Simulation summary

We ran PET-OMat-S+D3(BJ) (machine-learned potential) on Cs2AgAuTe2 (P-6m2) (+1% uniaxial strain along [0001], other dimensions held) (remark: without LO-TO splitting) and found that its top zone-centre optical mode is 141 cm⁻¹.

When Pt$_{2}$Ni$_{2}$CuRu$_{3}$ (Fmmm) is calculated with DFT-r2SCAN (remark: without LO-TO splitting), the top zone-centre optical mode is 263 cm⁻¹.

When In$_{4}$LaCd (P4/mmm) is calculated with DFT-PBEsol (remark: without LO-TO splitting), the top zone-centre optical mode is 126 cm⁻¹.

We ran rVV10 on SSeTe₂Zr₂ (P3m1, No. 156) (+0.5% uniaxial strain parallel to [112̄0]) (remark: without LO-TO splitting) and found that its top zone-centre optical mode is 272 cm⁻¹.

We ran PET-OMat-S (machine-learned potential) on Al2In2PAsSb2 (Fmm2) (+2% uniaxial strain along [100]) (remark: without LO-TO splitting) and found that its top zone-centre optical mode is 335 cm⁻¹.

When Hf2TiSe6 (R-3) is calculated with r2SCAN+D3(BJ) (remark: without LO-TO splitting), the top zone-centre optical mode is 252 cm⁻¹.

When Ca$_{2}$PtAu (P4/mmm) is calculated with PET-OMat-S (machine-learned potential) (remark: without LO-TO splitting), the top zone-centre optical mode is 233 cm⁻¹.

When IrPt3Rh4 (R-3m) is calculated with DFT-r2SCAN (remark: without LO-TO splitting), the top zone-centre optical mode is 230 cm⁻¹.

When Au$_{3}$VSSe$_{3}$ (R3m) (at the lattice parameters of Ag$_{3}$VSSe$_{3}$) is calculated with DFT-r2SCAN (remark: without LO-TO splitting), the top zone-centre optical mode is 369 cm⁻¹.

When CsIrTe$_{2}$ (R$\bar{3}$m) (+2.25% strain along [0001], no Poisson relaxation) is calculated with DFT-r2SCAN (remark: without LO-TO splitting), the top zone-centre optical mode is 170 cm⁻¹.

When rock salt silver monochloride (Fm$\bar{3}$m) (+1.6% strain along [111], no Poisson relaxation) is calculated with DFT-PBEsol (remark: without LO-TO splitting), the top zone-centre optical mode is 112 cm⁻¹. In experiments on unstrained AgCl (Fm-3m), the highest zone-centre phonon is 119 cm⁻¹ (25 K, far-infrared reflection).

We ran DFT-PBEsol on GaAl$_{5}$SbAs$_{5}$ (P3m1) (biaxial ε$_{∥}$ = -3%, (0001) plane) (remark: without LO-TO splitting) and found that its top zone-centre optical mode is 396 cm⁻¹.

When CaPbWO6 (P312) (on the lattice of SrPbWO6) is calculated with DFT-PBEsol (remark: without LO-TO splitting), the top zone-centre optical mode is 728 cm⁻¹.

When Zn$_{2}$STe (R3m) (+5.4% [0001]/[1$\bar{1}$00] shear strain) is calculated with Stillinger-Weber (force field) (remark: without LO-TO splitting), the top zone-centre optical mode is 452 cm⁻¹.

We ran DFT-HSE06 on PdNiO$_{2}$ (R$\bar{3}$m) (biaxial ε$_{∥}$ = -1%, (0001) plane) (remark: without LO-TO splitting) and found that its top zone-centre optical mode is 644 cm⁻¹.

We ran DFT-r2SCAN on AlBN$_{2}$ (P3m1) (remark: without LO-TO splitting) and found that its top zone-centre optical mode is 1023 cm⁻¹.